Simulation summary

Task: estimate the HSE06 result for Rb3InP2 [Ibam].
Answer: computed lowest direct bandgap 1.27 eV

Task: estimate the PBE result for CsPd2F5 [Imma].
Answer: largest site-resolved magnetic moment 1.20 Bohr magnetons, μ_0M 0.00 T and FM stabilisation energy against the most favourable competing order -36 meV per magnetic atom

Task: estimate the r2SCAN result for TlAtF6 [R-3].
Answer: volume per atom 17.2 Å^3/atom

Task: estimate the PBE result for Sn2SiO6 [P42/mnm].
Answer: bulk modulus B 199 GPa

Q: What does r2SCAN give for LiMnN [F-43m]?
A: The volume per atom is 10.0 Å^3/atom.

Task: estimate the r2SCAN result for Sr2FeCuP2F2 [Pccm].
Answer: total magnetic moment per atom 0.00 μB per atom

Task: estimate the HSEsol result for AgCd2InS4 [Cm].
Answer: computed electronic band gap 1.19 eV

Task: estimate the r²SCAN+D4 result for Cl2·H2O [P21].
Answer: D_calc 1.72 g/cc

Task: estimate the PBE result for 2H-aluminum nitride.
Answer: volume per atom 10.7 Å^3/atom
Measurements on it find a volume of 10.43 Å³/atom (diffraction).

Task: estimate the r²SCAN+U result for MgFe3B8O16 [P-4].
Answer: volume per atom 8.5 Å^3/atom

Q: What does r²SCAN+U give for BaNi2(AsO4)2 [R-3]?
A: The volume per atom is 12.9 Å^3/atom.
As measured, it has a volume of 12.82 Å³/atom (diffraction).

Task: estimate the a study of an altermagnet's splitting in HSE06 (with r²SCAN's k-mesh correction) result for Na3Mn2Cl8 [C2/c] (remark: from a coarse k-mesh).
Answer: average altermagnetic splitting ⟨ΔE⟩ from HSE06 0.022 eV

Task: estimate the r²SCAN+U result for Cs3NiCl5 [Cmcm].
Answer: D_calc 3.68 g/cc and energy above the convex hull of competing phases 49 meV atom⁻¹

Q: What does r²SCAN+U give for LiNiCrO4 [Imma]?
A: The total magnetic moment per atom is 0.43 μB per atom.

Q: What does r2SCAN give for sodium tetrachloropalladate [P4/ncc]?
A: The formation energy from the elements is -1.49 eV atom⁻¹.

Q: What does PBE give for CsMnCl3 [Pm-3m]?
A: The total magnetic moment per atom is 0.00 μB per atom.

Task: estimate the r2SCAN result for GdHg2Tl [Fm-3m].
Answer: largest site-resolved magnetic moment 7.12 Bohr magnetons, μ_0M 0.00 T, abs(P(E_F)) 0.0 % and FM stabilisation energy against the most favourable competing order -8.9 meV per magnetic atom

Q: What does PBE give for thallium molybdate [P-3m1]?
A: The D_calc is 6.33 g/cc, the energy above the convex hull of competing phases is 8 meV atom⁻¹ and the cohesive energy (E_coh) is 4.84 eV atom⁻¹.

Q: What does r²SCANh give for Ba4PbO5 [I4]?
A: The volume per atom is 20.5 Å^3/atom.

Q: What does r2SCAN give for ThHfPt2 [Pmn21] (no spin)?
A: The formation energy from the elements is -1.23 eV atom⁻¹.

Q: What does r2SCAN give for Na3ZnNi4O8 [P2/m] (remark: the magnetic order is undecided)?
A: The largest site-resolved magnetic moment is 1.60 Bohr magnetons, the μ_0M is 0.00 T and the FM stabilisation energy against the most favourable competing order is -3 meV per magnetic atom.

Q: What does r2SCAN give for OsGe [P213] (NM calculation)?
A: The D_calc is 14.80 g/cc and the cohesive energy (E_coh) is 5.88 eV atom⁻¹.

Q: What does HSE06 give for CsAlGeSi4 [P42/mmc]?
A: The computed electronic band gap is 0.00 eV.

Q: What does r²SCAN+U give for Fe5SiO8 [R3m]?
A: The formation energy from the elements is -1.89 eV atom⁻¹.

Task: estimate the r²SCAN+rVV10 result for Cu5Ti2I13 [P1].
Answer: formation energy from the elements -0.48 eV atom⁻¹

Task: estimate the HSE06 result for FeVO3 [R3c].
Answer: E_g (HSE06) 2.28 eV

Task: estimate the r²SCAN+rVV10 result for CdI2-type GeI2 [P-3m1].
Answer: volume per atom 35.5 Å^3/atom
When GeI2 (P-6m2) is measured, the volume is 32.94 Å³/atom (diffraction).

Q: What does r2SCAN give for K2Ba(O2)2 [C2/m]?
A: The D_calc is 3.72 g/cc, the energy above the convex hull of competing phases is 19 meV atom⁻¹ and the cohesive energy (E_coh) is 3.71 eV atom⁻¹.

Task: estimate the r²SCAN+rVV10 result for Be2NiO4 [R-3m].
Answer: computed lowest direct bandgap 1.01 eV

Q: What does PBE give for K2HfSb2 [Ibam]?
A: The computed lowest direct bandgap is 0.31 eV.

Task: estimate the r2SCAN result for Sr3AsCl3 [Pm-3m].
Answer: volume per atom 32.2 Å^3/atom

Task: estimate the HSEsol result for RbLuHfO4 [R3m].
Answer: computed lowest direct bandgap 5.53 eV, computed E_g^SOC 5.44 eV, D_calc 8.61 g/cc and energy above the convex hull of competing phases 87 meV atom⁻¹